DFT results

| crystal | space group | case | method | remark | result | experiment |
|---|---|---|---|---|---|---|
| CaPt5Sb | R-3m | - | r²SCAN | the magnetic order is undecided | maximum on-site magnetic moment 0.12 Bohr magnetons; saturation magnetisation μ_0M_s 0.03 T; magnitude of the spin polarization at the Fermi level 2 %; min(E_non-FM) − E_FM 2 meV per magnetic atom | - |
| TlCr₂V₃S₈ | Cm | - | r²SCAN | - | formation enthalpy -1.10 eV atom⁻¹ | - |
| LiPd₄Zn₃ | P4/mmm | spin-restricted | r²SCAN | - | formation enthalpy -0.57 eV atom⁻¹ | - |
| Ag₂BaSiS₄ | I4̄2m | - | HSE | - | theoretical energy gap 2.03 eV | band gap 2.2 eV (powder, diffuse reflectance) |
| MgAgSb | I-4c2 | - | r²SCAN | - | volume per atom 22.4 Å³/atom | volume 22.27 Å³/atom (diffraction) |
| CrGeO₄ | I4₁/a | transition: Curie | r²SCAN+U fit to orders, Monte Carlo | - | Curie temperature from exchange parameters fitted to energies of magnetic configurations 228 K | - |
| hafnium(IV) silicate | Cmcm | - | GGA-PBE | - | formation enthalpy -2.99 eV atom⁻¹ | HfSiO4 (hafnon (zircon structure), I41/amd): formation enthalpy -2050.6 kJ/mol (298 K, drop solution calorimetry) |
| LiMnFeO3 | C2221 | - | HSE | - | total magnetic moment per atom 0.00 μB per atom | - |
| Mn₂GeN₃ | Cmc2₁ | - | r²SCAN | - | total magnetic moment per atom 0.00 μB per atom | - |
| BaFeAlO₄ | P6₃ | - | r²SCAN+U | - | formation enthalpy -2.74 eV atom⁻¹ | - |
| kalistrontite (potassium strontium sulfate) | - | - | r²SCAN+rVV10 | - | volume per atom 13.4 Å³/atom | - |
| Sr₂Ni₃F₁₂ | R3̄ | - | r²SCAN+U | - | theoretical lowest direct bandgap 0.84 eV | - |
| PrPt | Pnma | - | GGA-PBE | 4f moments left out | total magnetic moment per atom 0.00 μB per atom | - |
| CaFeOS | P6₃mc | - | GGA-PBE | - | formation enthalpy -1.63 eV atom⁻¹ | - |
| La₃Pt₃As₂P | P3̄m1 | - | r²SCAN | - | incompressibility 114 GPa | - |
| LiSrLaH₆ | I4mm | - | r²SCANh | - | volume per atom 11.0 Å³/atom | - |
| Cd3SiO5 | P4/nmm | - | r²SCAN | - | incompressibility 140 GPa | - |
| MnFeGeO₅ | C2/c | - | a learned potential, which relaxed it where DFT didn't | - | volume V from ML-potential-only geometry optimization 11.76 Å³/atom; MLFF formation energy at the MLFF-optimized geometry -1.861 eV atom⁻¹; energy above hull (E_hull) from relaxation with only a machine learning interatomic potential 77 meV/atom | - |
| Zr2Ir2BiSb | P3m1 | - | r²SCAN+D4 | - | crystallographic density D_x 11.53 g/cm³; energy relative to competing phases 2 meV/atom | - |
| Sc2CBr2 | P-3m1 | - | r²SCAN+D4 | - | volume per atom 20.1 Å³/atom | - |
| MnNiP | Pnma | - | r²SCAN+rVV10 | - | maximum on-site magnetic moment 3.39 Bohr magnetons; saturation magnetisation μ_0M_s 0.00 T; magnitude of the spin polarization at the Fermi level 0.0 %; min(E_non-FM) − E_FM -72 meV per magnetic atom | - |
| LiBO2 | Pna21 | - | r²SCAN | - | fully quasi-harmonic mean linear thermal expansivity at T = 300 K computed with r2SCAN 7.1 ppm/K; absolute ratio of negative- to positive-Grüneisen mode contributions to thermal expansion at 300 K, calculated with r²SCAN 1 % | - |
| BaSrOSe | P4/nmm | - | HSE | - | theoretical energy gap 2.99 eV | - |
| Li₆PdBr₈ | Immm | - | r²SCAN | - | total magnetic moment per atom 0.00 μB per atom | - |
| Ba₂BeH₆ | P3m1 | start: HSE06 | GW (G0W0 from HSE06) | - | theoretical energy gap 4.68 eV | - |
| palladium(II) hexafluoropalladate(IV) | R3̄ | - | HSE | - | theoretical energy gap 2.34 eV | - |
| CrCuAlSi | P4/nmm | - | r²SCAN | - | crystallographic density D_x 5.70 g/cm³; energy relative to competing phases 136 meV/atom; atomisation energy per atom 4.02 eV atom⁻¹ | - |
| C₃H₂N₂Cl₁₂ | P1 | - | PBE+D3 | - | crystallographic density D_x 1.80 g/cm³ | - |
| Co5(PO4)3 | C2 | - | r²SCAN | - | volume per atom 13.7 Å³/atom | - |
| PbCu₂O₄ | I4₁/a | - | r²SCAN | - | maximum spin polarization of the current over all directions 0.0 %; largest altermagnetic band splitting 0.00 eV; mean altermagnetic band splitting 0.000 eV; energy by which the lowest altermagnetic ordering is favored over its best non-AM competitor -7.4 meV per magnetic atom | - |
| CsHg2TlAs2 | P-3m1 | - | r²SCAN+rVV10 | - | total magnetic moment per atom 0.00 μB per atom | - |
| tungsten(III) fluoride | R3̄ | - | r²SCAN+U | - | formation enthalpy -2.40 eV atom⁻¹ | - |